Calculated properties

We ran DFT (r2SCAN) on Ag$_2$P$_3$ in C2/m, no. 12 and found that its average volume per atom is 19.6 Å³ per atom.
When AgAlS2 in Pna21 is calculated with DFT (r2SCAN), the average volume per atom is 21.3 Å³ per atom. As measured, AgAlS2 (P3m1) has a volume of 18.14 Å³/atom (diffraction).
When SnHgTl$_2$Se$_4$ in I$\bar{4}$2m, no. 121 is calculated with r2SCAN+rVV10, the average volume per atom is 27.9 Å³ per atom.
When coesite (silicon dioxide) is calculated with DFT (r2SCAN), the average volume per atom is 11.5 Å³ per atom. When it is measured, the volume is 11.39 Å³/atom (diffraction).
When Ag$_2$SiTe$_3$ in Cmc2$_1$, no. 36 is calculated with r2SCAN+rVV10, the average volume per atom is 29.9 Å³ per atom.
We ran DFT (r2SCAN) on GaBaTeO$_6$ in P$\bar{3}$1c, no. 163 and found that its average volume per atom is 15.0 Å³ per atom.
We ran r2SCAN+rVV10 on CsLaS2 in R-3m and found that its average volume per atom is 32.3 Å³ per atom.
When GaInP$_2$S$_8$ in P222, no. 16 is calculated with r2SCAN+rVV10, the average volume per atom is 27.0 Å³ per atom.
We ran r2SCAN+rVV10 on BiCa$_2$Sr$_2$SbO in I4mm, no. 107 and found that its average volume per atom is 27.9 Å³ per atom.
We ran r2SCAN+U on VMgF$_4$ in Cmmm, no. 65 and found that its average volume per atom is 11.7 Å³ per atom.
When ScSb$_3$S$_6$ in P2$_1$/m, no. 11 is calculated with r2SCAN+rVV10, the average volume per atom is 23.4 Å³ per atom.
We ran r2SCAN+rVV10 on PaSb$_2$ (protactinium diantimonide) in P4/nmm, no. 129 and found that its average volume per atom is 27.0 Å³ per atom.
We ran r2SCAN+U on CrSbF$_4$ in Pmn2$_1$, no. 31 and found that its average volume per atom is 16.9 Å³ per atom.
When α-CdSO4 in Pmn21 is calculated with DFT (r2SCAN), the average volume per atom is 12.2 Å³ per atom. In experiments on it, the volume is 12.12 Å³/atom (diffraction).
We ran DFT (r2SCAN) on tetragonal Ruddlesden-Popper Hf$_2$Sr$_3$O$_7$ and found that its average volume per atom is 14.7 Å³ per atom.
When Ti$_4$BN$_2$ in Cmcm, no. 63 is calculated with DFT (r2SCAN), the average volume per atom is 11.0 Å³ per atom.
We ran DFT (r2SCAN) on ZnTa2O6 in Pbcn and found that its average volume per atom is 11.3 Å³ per atom. In experiments on ZnTa2O6 (Pbcn), the volume is 11.32 Å³/atom (diffraction).
When NbCsB$_2$O$_6$ in Pmn2$_1$, no. 31 is calculated with DFT (r2SCAN), the average volume per atom is 14.8 Å³ per atom. As measured, NbCsB2O6 (Pmn21) has a volume of 14.58 Å³/atom (diffraction).
When Tl$_2$SiSe$_3$ in P$\bar{1}$, no. 2 is calculated with r2SCAN+rVV10, the average volume per atom is 28.5 Å³ per atom.
When ZnMnCr4Te8 in F-43m is calculated with r2SCAN+rVV10, the average volume per atom is 26.5 Å³ per atom.
When KHSiO$_3$ in Cmce, no. 64 is calculated with DFT (r2SCAN), the average volume per atom is 13.0 Å³ per atom. Experimentally, it has a volume of 13.10 Å³/atom (diffraction).
We ran DFT (r2SCAN) on BiTeO$_4$ in Cc, no. 9 and found that its average volume per atom is 14.0 Å³ per atom.
When CuBS$_2$ in P2$_1$, no. 4 is calculated with DFT (r2SCAN), the average volume per atom is 15.8 Å³ per atom.
When berthierite (FeSb$_2$S$_4$) in Pnma, no. 62 is calculated with DFT (r2SCAN), the average volume per atom is 22.4 Å³ per atom. As measured, it has a volume of 21.77 Å³/atom (diffraction).